First-principles data

| compound | space group | system | functional | bulk modulus K [GPa] | lab value |
|---|---|---|---|---|---|
| TlYTe2 | R-3m | - | PET-OMAD-S (machine-learned potential) | 35 | - |
| cubic perovskite Rh3YB | - | - | PET-OMAD-S (machine-learned potential) | 187 | - |
| antiperovskite Sc3InB | Pm-3m | - | PET-OMAD-S (machine-learned potential) | 75 | - |
| zinc-blende GaP | F-43m | -1.2% biaxial strain in the (001) plane | DFT-PBEsol | 90 | unstrained GaP (cubic, F-43m): bulk modulus = 89 GPa |
| calcite-type indium orthoborate | - | - | PET-OMAD-S (machine-learned potential) | 161 | bulk modulus = 158 GPa (synchrotron powder XRD in a diamond anvil cell at room temperature) |
| Nb2TaC3 | P-3m1 | - | DFT-r2SCAN | 320 | - |
| Rh3Pd | No. 221 | - | DFT-PBEsol | 271 | - |
| AlB2-type lutetium diboride | - | - | DFT-r2SCAN | 182 | - |
| t-lanthanum vanadate | - | - | DFT-PBEsol | 116 | LaVO4 (I41/amd): bulk modulus = 93 GPa (nanostructure, high-pressure XRD) |
| lithium carbodiimide (Li2CN2) | No. 139 | - | DFT-PBEsol | 52 | - |
| potassium iodide (KI) | No. 225 | - | DFT-PBEsol | 12 | bulk modulus = 11.7 GPa |
| indium(III) nitride (InN) | - | at 1.5 GPa | PET-OMAD-S (machine-learned potential) | 137 | InN (wurtzite, P63mc) at ambient pressure: bulk modulus = 140 GPa (X-ray) |